Benchmark for Li8Pr7Ge10 (Cmmm)

### Volume
| source | value | notes |
|---|---|---|
| lab | 20.47 Å³/atom | 200 K, diffraction |
| r²SCAN | 20.86 Å³/atom | calculated |
| r2SCAN+rVV10 | 20.66 Å³/atom | calculated |